DFT results

formula & space group & system & experiment & theory & remark & magnetic moment [μB/atom] \\
\hline
ZnMnPd$_{6}$ & P4/mmm & - & - & r2SCAN & - & 0.63 \\
Cu3Nb2S8 & P-3m1 & on the lattice of Pd3Nb2S8 & - & r2SCAN+D3(BJ) & - & 0.23 \\
FeCl$_{2}$ & - & 2D sheet & - & r2SCAN & doubtful: this method may have relaxed the cell to another structure than the given one & 1.33 \\
Fe13Ga3 & Amm2 & at 2.5 GPa & - & TASK & - & 2.20 \\
TiMnFeGa & P$\bar{4}$3m & - & - & r2SCAN & doubtful & 1.06 \\
Mn$_{3}$Co$_{4}$Sn$_{2}$ & P$\bar{3}$m1 & - & - & PBEsol & - & 1.44 \\
ScAgCu$_{2}$F$_{8}$ & I$\bar{4}$ & - & - & r2SCAN+D3(BJ)-ATM & - & 0.17 \\
Co$_{3}$Bi & I4/mmm & - & - & LDA+SOC & - & 0.71 \\
NiAgPd$_{2}$Au$_{2}$ & P3m1 & - & - & LDA & - & 0.04 \\
U2Pt2Sn & P4/mbm & +4.5% shear strain between [100] and [001] & - & r2SCAN & - & 0.97 \\
Nb3CuFe2 & P4/mmm & - & - & r2SCAN & - & 0.44 \\
MnRhO4 & P21 & - & - & rVV10 & - & 0.35 \\
W3MoCu2Co10 & P4/mmm & at 7.5 GPa & - & v2-sregTM & doubtful: a reported test of magnetic order or of stability may not show what is said of it & 0.23 \\
CoTiVO$_{4}$ & Cm & - & - & EV93 & - & 0.00 \\
MnNiS$_{2}$ & R$\bar{3}$m & - & - & HSE06 & - & 0.73 \\
inverse Heusler Mn$_{2}$CoAl & - & under +1.8% shear between [110] and [001] & unstrained Mn2CoAl (F-43m): saturation moment per atom = 0.515 μB (polycrystal, 5 K, SQUID VSM magnetisation) & HSEsol & doubtful & 0.50 \\
Nb$_{2}$Co & P$\bar{3}$m1 & lattice fixed to that of Nb$_{2}$Ru & - & vdW-DF-C09 & - & 0.36 \\
Eu$_{4}$MgIn$_{3}$ & R$\bar{3}$m & - & - & PBEsol & - & 3.52 \\
TiAg$_{8}$ & I4/mmm & - & - & LDA & - & 0.09 \\
Ru$_{3}$CoAgAl$_{4}$ & Fmm2 & (001)-plane biaxial strain: +2.4% & - & r2SCAN & - & 0.31 \\
NaRhF6 & R-3 & +1% biaxial strain in the (0001) plane, other dimensions held & - & HSE06 & - & 0.25 \\
FePd$_{2}$Ni & P2/m & under 8 GPa & - & r2SCAN+SOC & - & 1.13 \\
Ta$_{2}$MnCuPt$_{12}$ & I4/mmm & - & - & PBEsol & - & 0.28 \\
half-Heusler URhSb & - & - & - & r2SCAN+SOC & - & 0.63 \\
UBiTe & P4/nmm & - & saturation moment per atom = 0.7333 μB (single crystal, along c, 2 K, VSM magnetisation against field) & PBEsol+SOC & - & 0.74 \\
WCo4Rh4 & Cm & +1% biaxial strain in the (100) plane & - & HSE12 & - & 1.05 \\
Mo$_{3}$VS$_{8}$ & P$\bar{6}$m2 & - & - & rev-vdW-DF2+SOC & - & 0.06 \\
Co$_{4}$Ni$_{3}$Cu & P2/m & +2% uniaxial strain parallel to [010] & - & optPBE-vdW & - & 1.02 \\
ScMnCl$_{5}$ & C2/c & all spins aligned parallel & - & HSE06 & - & 0.71 \\
Fe$_{5}$In & Cmmm & - & - & PBEsol & - & 1.94 \\
GdC$_{2}$ & C2/c & - & - & PBEsol+SOC & - & 2.27 \\
NpPt$_{2}$ & Fd$\bar{3}$m & - & - & HSE12s & - & 1.35 \\